Simulation summary

formula  space group  system  method  remark  result  expt.
TaAsO5  P4/nmm  -  PBEsol  -  ε$_{s}$ 18.5  -
Ag$_{4}$Si  I$\bar{4}$2m, No. 121  -  PET-OMat-S (machine-learned potential)  -  volume per atom 18.5 Å^3/atom  -
MgAl$_{2}$O$_{4}$ spinel  -  -2% biaxial strain parallel to (110)  rigid-ion Morse (force field)  -  volume per atom 9.2 Å^3/atom  unstrained MgAl2O4 (Fd-3m): volume 9.87 Å³/atom (diffraction)
Ta2VNi  P4/mmm  -  HSE06  -  E$_{form}$ -0.09 eV per atom  -
ordered InSe$_{2.5}$S$_{0.5}$  P1, No. 1  -  rVV10  doubtful  m$_{h}$* (harmonic average over directions) 0.863 m0  -
HfSnSe$_{2}$Te$_{2}$  P$\bar{3}$m1, No. 164  -  HSE06+D3(BJ)  -  elastic tensor component C$_{33}$ 53.15 GPa; elastic tensor component C$_{44}$ 17.75 GPa; Voigt-Reuss-Hill Poisson ratio ν$_{VRH}$ 0.233  -
AlSiTe3  C2/m  +1.5% biaxial strain in the (001) plane  r²SCAN+rVV10  -  d$_{max}$ from Al to its first coordination shell 2.865 Å; ε$_{⊥}$ (normal to the (001) plane) -0.642 %  -
Sr$_{2}$PtCuP$_{2}$  Amm2, No. 38  -  r2SCAN  -  volume per atom 21.4 Å^3/atom  -